DFT-r2SCAN gives HKNaP(11-20) surface (P3m1, #156) (d_slab = 14.9 Å) a calculated band gap of 1.27 eV.
HISS+SOC gives the (10-10) surface of HgBi2 (P-3m1) (7.8 Å film) a calculated band gap of 0.00 eV.
HISS+SOC gives a (001) film of Sr2NF (about 13 Å thick, with H for the outermost F) a calculated band gap of 2.17 eV.
DFT-PBEsol gives a film with its surfaces parallel to the (0001) planes of AuCu2Sn4 (~9 Å thick, indexed on the ordered crystal's axes, outermost Sn replaced by In) a calculated band gap of 0.00 eV.
DFT-HSE06 predicts that Mo3Ta5(110) surface (P4/mmm, #123) (d_slab = 4.5 Å) has a calculated band gap of 0.00 eV.
r²SCAN+D3(BJ)-ATM predicts that Ag3CuGa8V2Zr2 (Fmm2, #42) has a calculated band gap of 0.00 eV.
DFT-HSE06 predicts that InMgZn(11-20) surface (P-6m2, #187) (d_slab = 9.3 Å) has a calculated band gap of 0.00 eV.
DFT-HSE06 predicts that calcium nitride(11-20) surface (P-3m1, #164) (d_slab = 9.6 Å) has a calculated band gap of 1.31 eV. As measured, bulk Ca3N2 (α, anti-bixbyite, Ia-3) has a band gap of 1.55 eV.
DFT-HSE06 predicts that AgGa2NaTe4 (I-42m, #121) has a calculated band gap of 0.89 eV.
DFT-HSE06 predicts that Fe8Zn(110) surface (I4/mmm, #139) (d_slab = 11.9 Å) has a calculated band gap of 0.00 eV.
DFT-HSE06 gives the (010) surface of Ti4TaRu (C2/m) (4.5 Å film) a calculated band gap of 0.00 eV.
DFT-HSE06 gives ordered Rb0.5K0.5Cl (Fm-3m, #225) a calculated band gap of 6.20 eV.
DFT-PBEsol gives the (101) surface of YB4 (P4/mbm) (3.5 Å film) a calculated band gap of 0.00 eV. Measurements on bulk YB4 (tetragonal, P4/mbm) find a band gap of 0 eV (a metal, no gap).
DFT-HSE06 predicts that a (100) film of KMnF3 (about 9 Å thick, with H for the outermost F) has a calculated band gap of 3.63 eV.
DFT-PBEsol predicts that CrNb3(110) surface (Fm-3m, #225) (d_slab = 6.7 Å) has a calculated band gap of 0.00 eV.
HSE12s gives As2Ga3In3Sb4 (C222, #21) a calculated band gap of 0.00 eV.
HISS predicts that CaO4Ti2 (Cmcm, #63) (remark: doubtful) has a calculated band gap of 1.26 eV.
DFT-HSE06 gives Ru5ScZr4(110) surface (P4/mmm, #123) (d_slab = 4.6 Å) a calculated band gap of 0.00 eV.
DFT-r2SCAN predicts that Al2FeLiO6(010) surface (C2/m, #12) (d_slab = 8.4 Å) (remark: not the ground state) has a calculated band gap of 1.23 eV.
DFT-PBEsol predicts that As2Sn2Sr(11-20) surface (R-3m, #166) (d_slab = 4.2 Å) has a calculated band gap of 0.00 eV.
DFT-HSE06 predicts that the (11-20) surface of Cd3Zn2SeTe4 (R3m) (8.8 Å film) has a calculated band gap of 2.26 eV.
DFT-r2SCAN gives a (001) film of Ca4LaSe5 (about 15 Å thick ({100} on the underlying cubic axes), with Zn for the outermost Ca) a calculated band gap of 0.00 eV.
DFT-HSE06 predicts that PdTa (P4/mmm, #123) has a calculated band gap of 0.00 eV.
DFT-r2SCAN gives copper germanium sulfide(110) surface (Cmc21, #36) (d_slab = 11.1 Å) a calculated band gap of 1.01 eV. Experimentally, bulk Cu2GeS3 (Cc) has a band gap of 1.59 eV (exciton photoluminescence).
PBEsol+DMFT gives the (001) surface of Ti2Mo (I4/mmm) (4.7 Å film) a calculated band gap of 0.00 eV.
HSE06+D3 predicts that a sheet of TaTe4I (P-1) (1 layer) has a calculated band gap of 0.97 eV.
r²SCAN+rVV10+SOC gives GeTe4Ti (Cmc21, #36) a calculated band gap of 0.23 eV.
DFT-r2SCAN gives a nanosheet of O3Sn2Zn (Pmn21, #31) (layer number N = 1) a calculated band gap of 2.52 eV.
r²SCAN+rVV10 predicts that the (110) surface of Zr2InAl (P4/mmm) (4.3 Å film) has a calculated band gap of 0.00 eV.
DFT-HSE06 predicts that ordered Hf0.5Ti0.5NbO4 (Cmm2, #35) has a calculated band gap of 0.00 eV.
r²SCAN+SOC gives Pd2Si2Sr (I4/mmm, #139) a calculated band gap of 0.00 eV.
mBEEF gives a nanosheet of Hf2Se6Sn (C2/m, #12) (layer number N = 1) a calculated band gap of 0.85 eV.